Within r2SCAN meta-GGA, KSb3O5 in P21/c is found to have a calculated least direct gap with spin-orbit coupling of 3.52 eV.
the strontium lanthanum rhenium nitride SrLaReN4 in P21/m was studied in r2SCAN meta-GGA, where its calculated least direct gap with spin-orbit coupling equals 2.64 eV.
Within r2SCAN+rVV10, the cesium thallium tin chloride CsTlSn2Cl6 in C2/c is found to have a calculated least direct gap with spin-orbit coupling of 2.56 eV.
In experiments on BaTeO3 (P21/c), the smallest direct gap is 4.3 eV (powder, diffuse reflectance). BaTeO3 (barium tellurite) in P21/c was studied in r2SCAN+rVV10, where its calculated least direct gap with spin-orbit coupling equals 4.20 eV.
GaTeI in Pmn21 was studied in r2SCAN+rVV10, where its calculated least direct gap with spin-orbit coupling equals 1.72 eV.
the copper indium hafnium selenide CuInHfSe3 in Cmcm was studied in r2SCAN meta-GGA, where its calculated least direct gap with spin-orbit coupling equals 0.74 eV.
Within r2SCAN+rVV10, KRe4O8F13 in C2 is found to have a calculated least direct gap with spin-orbit coupling of 3.66 eV.
Within r2SCAN+rVV10, ordered W0.75Mo0.25Se1.5S0.5 in P3m1 is found to have a calculated least direct gap with spin-orbit coupling of 0.59 eV.
Within r2SCAN+rVV10, the cesium lithium thallium bromide CsLi2TlBr6 in P1 is found to have a calculated least direct gap with spin-orbit coupling of 1.73 eV.
Within r2SCAN meta-GGA, YHfCoAs2 in P63mc is found to have a calculated least direct gap with spin-orbit coupling of 0.13 eV.
Within r2SCAN+rVV10, Cs3SbBr6 in P42/m is found to have a calculated least direct gap with spin-orbit coupling of 3.04 eV.
the sodium rhodium telluride NaRhTe2 in P-3m1 was studied in r2SCAN+rVV10, where its calculated least direct gap with spin-orbit coupling equals 0.65 eV.
the rubidium mercury palladium chloride RbHgPdCl5 in C2/c was studied in r2SCAN+rVV10, where its calculated least direct gap with spin-orbit coupling equals 0.91 eV.
the sodium aluminum tin oxide Na2Al2SnO6 in P-31m was studied in r2SCAN meta-GGA, where its calculated least direct gap with spin-orbit coupling equals 4.79 eV.
Within r2SCAN+rVV10, Sr3SnS4 in I4/mmm is found to have a calculated least direct gap with spin-orbit coupling of 1.06 eV.
Within r2SCAN+rVV10, NbI5 (niobium(V) iodide) in P-1 is found to have a calculated least direct gap with spin-orbit coupling of 0.71 eV.